formula; space group; case; functional; result; experiment
tetragonal Ir3Cu5; P4mm; -; DFT-PBEsol; density of states within about 0.2 eV of the Fermi energy 0.975 states/eV per atom; -
rhombohedral SrBiFeSnO6; R3; using the SrBiFeTiO6 cell parameters; PET-OMat-S (machine-learned potential); "second-order elastic constant C44 69.76 GPa; Voigt-Reuss-Hill Poisson ratio ν_VRH 0.312; polycrystalline P-wave velocity 5.765 km s⁻¹; v_t (polycrystal) 3.016 km s⁻¹; θ_D^el 429.8 K"; -
orthorhombic MnB4; Pnnm; biaxial ε_∥ = +1%, (100) plane; DFT-r2SCAN; calculated band-gap energy 0.0 eV; -
fluorite-type LaH2; -; -; DFT (LDA); calculated band-gap energy 0.0 eV; band gap = 0 eV (a metal, no gap)
FeCoGa; I4mm; -; BEEF-vdW; V/N 12 Å³/atom; -
cubic Sn2C; Fm-3m; -; DFT-PBEsol; ΔE_f 1.3 eV/atom; -
orthorhombic MgCd2SnO4; Imm2; under 5 GPa; DFT-PBEsol; density of states within about 0.2 eV of the Fermi energy 0.086 states/eV per atom; -
UBi2O6; P-3m1; +1% biaxial strain in the (0001) plane; TASK; calculated smallest direct gap 2.218 eV; -
monoclinic Pd2SnS6; C2/m; using the Pd2GeS6 cell parameters; HSE06+D3(BJ); "photon energy at which the absorption coefficient reaches 10 μm⁻¹ 1.869 eV; R(589 nm) 49.08 %; index of refraction n for 589 nm light 5.255; optical extinction coefficient at a wavelength of 589 nm 1.468; index of refraction n for 193 nm light 1.615; optical extinction coefficient at a wavelength of 193 nm 1.435"; -
LaLuSe3; Pnma; -; DFT-HSE06; "crystal density 6.631 g cm⁻³; mean NN distance 2.812 Å; unit cell dimension a 7.675 Å; unit cell dimension b 10.32 Å; unit cell dimension c 6.968 Å; average distance from the Se site to its first coordination shell 2.874 Å"; -
orthorhombic Ru3Al2Si; Cmmm; -; MACE-MPA-0 (machine-learned potential); "shear modulus (VRH average) 130.6 GPa; E_Hill 327.1 GPa; Voigt-Reuss-Hill Poisson ratio ν_VRH 0.253; polycrystalline P-wave velocity 7.000 km s⁻¹; v_t (polycrystal) 4.027 km s⁻¹; θ_D^el 562.7 K"; -
MnGaNO; Pca21; on the lattice of ZnGaNO; DFT-HSE06; calculated band-gap energy 1.7 eV; -
monoclinic C6Cl4S4; P21/c; uniaxial strain ∥ [001]: -1.2%; vdW-DF-cx; electron effective mass 1.68 m_0; -
rhombohedral Na2CrO4; R-3; biaxial ε_∥ = +0.5%, (0001) plane; DFT-r2SCAN; static dielectric constant 6; -
cubic NbMoRuCo; F-43m; -; SevenNet-0 (machine-learned potential); V/N 15 Å³/atom; -
Ba2SBr2; R-3m; -; evGW0@r2SCAN; calculated smallest direct gap 5.611 eV; -